First-principles data

InS [C2/m], start: r²SCAN by GW (G0W0 from r2SCAN) -> calculated band gap 1.58 eV; vs measured: InS (orthorhombic, Pnnm): band gap = 2.07 eV (4.2 K)
ScCuPbS₃ [Cmcm] by an optimally tuned hybrid with spin-orbit coupling -> calculated band gap 1.82 eV
Aurivillius-phase barium bismuth niobate by DFT-HSE06 -> calculated band gap 2.84 eV; vs measured: band gap = 3.3 eV (powder, UV-visible absorption edge)
CuGeSe2Br [Pmn21] by DFT-HSE06 -> calculated band gap 0.42 eV
RhAcC [P4₂/mmc] by DFT-PBEsol -> calculated band gap 0.00 eV
NaCsO [P4/nmm] by r2SCAN+rVV10 -> calculated band gap 2.84 eV
SrMg2As2 [I4/mmm] by DFT-HSE06 -> calculated band gap 1.03 eV
BaKN [F4̄3m] by DFT-HSE06 -> calculated band gap 1.27 eV
hexagonal zinc sulphide by DFT-r2SCAN -> calculated band gap 2.78 eV; vs measured: band gap = 3.91 eV (2H, 2 K, gap at Gamma)
CsTe₂ [C2] by DFT-HSE06 -> calculated band gap 1.15 eV
Tl₂IBr [Fm3̄m] by DFT-HSE06 -> calculated band gap 2.33 eV
KTbCr2O8 [P212121] by DFT-r2SCAN (remark: 4f levels left out) -> calculated band gap 3.01 eV
HgBiRbSe₃ [Cmcm] by r2SCAN+rVV10 -> calculated band gap 1.36 eV
Rb3Lu2(AsO4)3 [P-1] by DFT-r2SCAN -> calculated band gap 4.65 eV
CdLu₂S₄ thiospinel by DFT-HSE06 -> calculated band gap 2.13 eV; vs measured: band gap = 2.5 eV (powder, 300 K, optical)
ZnMoO₄·H₂O [P1̄] by DFT-r2SCAN -> calculated band gap 3.93 eV
Na2PtH4 [I4/mmm] by DFT-HSE06 -> calculated band gap 3.22 eV
BaSrBe4N4 [P4/m] by DFT-HSE06 -> calculated band gap 1.64 eV
12R-lead(II) iodide [R3̄m] by HSE06+D3 -> calculated band gap 2.82 eV; vs measured: PbI2 (2H, P-3m1): band gap = 2.53 eV
barium carbonate [R3m] by DFT-r2SCAN -> calculated band gap 5.20 eV
RbBaCuZrO4 [P4/nmm] by DFT-HSE06 -> calculated band gap 4.15 eV
ScCuRa₂O₄ [P4/mmm] by DFT-HSE06 -> calculated band gap 3.64 eV
GeSb₂Se₄ [R3̄m] by DFT-HSE06 -> calculated band gap 0.41 eV
BeSiSb2 [P-4m2] by DFT-HSE06 -> calculated band gap 0.36 eV
CuYbSiH [P4/nmm] by DFT-PBE -> calculated band gap 0.00 eV
RbLiF2 [I-42d] by evGW0 -> calculated band gap 11.62 eV
tetragonal cesium lead chloride by DFT-HSE06 -> calculated band gap 2.94 eV
Mg₂Li₄ON₂ [P3m1] by DFT-HSE06 -> calculated band gap 2.15 eV
ZnLi₄As₂ [Pmn2₁] by r2SCAN+rVV10 -> calculated band gap 1.52 eV
parkerite-type Bi₂Ni₃Se₂ by DFT-r2SCAN -> calculated band gap 0.00 eV
RbCdN₃O₆ [R3] by GW (G0W0 from r2SCAN) -> calculated band gap 5.68 eV
Ta₂NiS₅ [Cmcm] by r2SCAN+rVV10 -> calculated band gap 0.00 eV; vs measured: band gap = 0.27 eV (orthorhombic layered Cmcm, single crystal, infrared spectroscopy)